According to LAK, Sr3HfMn2O9 (P4/mmm) (remark: not the ground state; doubtful: it includes the strain energy of another functional's geometry) has an enthalpy of formation of -2.95 eV/atom.
At the MACE-MPA-0 (machine-learned potential) level, CdHgTe2 (Cm) (Cm order with 56% unlike pairs) shows an energy relative to the Cm ordering with 39% unlike pairs of -0.316 meV atom⁻¹.
At the DFT-r2SCAN level, wurtzite ZnS (P63mc) (remark: without LO-TO splitting) shows a highest phonon wavenumber at q = 0 (without LO–TO splitting) of 342 cm-1. Experimentally, ZnS (F-43m) has a highest zone-centre phonon of 277.5 cm⁻¹ (16 K, Raman scattering).
According to rSCAN, ordered W0.5Mo0.5O3 (Fm-3m, cubic) (remark: doubtful) has an electron effective mass of 0.22 m_e.
According to PBE+D3(BJ), WS2 (P63/mmc) (-2.4% uniaxial strain along [11-20]) (remark: doubtful) has an electron effective mass of 0.48 m_e.
At the DFT-PBE level, TiO2 (P3221) shows an enthalpy of formation of -3.02 eV/atom. Measurements on TiO2 (phase not stated) find a formation enthalpy of -939.7 kJ/mol (298.15 K).
According to DFT-r2SCAN, Ni3SnPbS2 (R-3m, rhombohedral) (+3% biaxial strain parallel to (0001)) has an electronic density of states near the Fermi level (within about 0.2 eV) of 0.493 states/eV per atom, an elastic strain energy of 9.510 meV atom⁻¹ and an avg. in-plane stress (+ = tension) of 2.906 GPa.
At the DFT-PBE level, GaAl2PAs2 (I-4m2, tetragonal) (+3% (001) biaxial strain, out-of-plane dimension fixed) shows a wavenumber of the lowest-lying optical phonon at the Brillouin zone centre (negative if imaginary) of 85.34 cm-1.
According to GW (G0W0 from PBE), wurtzite AlP (P63mc, hexagonal) (+2% uniaxial strain parallel to [1-100]) has a calculated E_g (direct) of 3.108 eV. Measurements on unstrained AlP (F-43m) find a smallest direct gap of 3.6 eV (298 K, at zone centre).
At the rev-vdW-DF2 level, h-BN (+0.8% uniaxial strain parallel to [1-100]) shows a ⟨ε_⊥⟩ of -0.066 %.
According to DFT-r2SCAN, Rb2Sr8Si3S5 (Fmm2, orthorhombic) has a density of 3.260 g cm⁻³, a ⟨d_NN⟩ of 2.861 Å, an a of 12.20 Å, a length of lattice vector b of 16.23 Å, a unit-cell parameter c of 11.48 Å and a ⟨d_NN⟩ (Rb site, 3-fold coordination) of 3.183 Å.
According to DFT-PBE, Ni2NH (P-4m2, tetragonal) (at a pressure of 16 GPa) has a mean atomic volume of 7.8 Å³/atom.
At the GW (G0W0 from PBE) level, GeSnO3 (Amm2, orthorhombic) shows a calculated electronic band gap of 2.28 eV.
According to DFT (LDA), Ni2Cu3Al5 (P4/mmm) has a mean atomic volume of 11.9 Å³/atom.
At the DFT (LDA) level, AgCuAl3 (Cm, monoclinic) (+1.6% uniaxial strain parallel to [100]) shows an electronic density of states near the Fermi level (within about 0.2 eV) of 0.316 states/eV per atom, an elastic strain energy of 1.256 meV atom⁻¹ and a uniaxial stress (tension positive) of 1.436 GPa.
According to DFT-r2SCAN, L12 ZrIr3 has an elastic constant C44 of 212.8 GPa, a Hill-averaged Poisson ratio of 0.262, a polycrystalline longitudinal sound velocity of 5.344 km s⁻¹, a transverse acoustic velocity v_T in polycrystalline form of 3.034 km s⁻¹ and a θ_D from elastic constants of 402.6 K.